In2O3 (R3m, no. 160) was studied in DFT-PBEsol (remark: doubtful), where its c-axis lattice thermal conductivity at room temperature equals 5.255 W/(m K). When In2O3 (Ia-3) is measured, the thermal conductivity is 15 W/(m K) (single crystal, 300 K). Ga4P2AsSb (P3m1, no. 156) was studied in DFT-PBEsol (remark: doubtful), where its c-axis lattice thermal conductivity at room temperature equals 13.44 W/(m K). Within DFT-PBEsol, O3-NaCoO2 (remark: doubtful: two programs disagree under PBEsol) is found to have a c-axis lattice thermal conductivity at room temperature of 12.65 W/(m K). As measured, it has a thermal conductivity of 37 W/(m K) (in the basal plane, 300 K). Within r2SCAN+D3(BJ), HfSnS4 (P-3m1, no. 164) (remark: doubtful) is found to have a c-axis lattice thermal conductivity at room temperature of 1.506 W/(m K).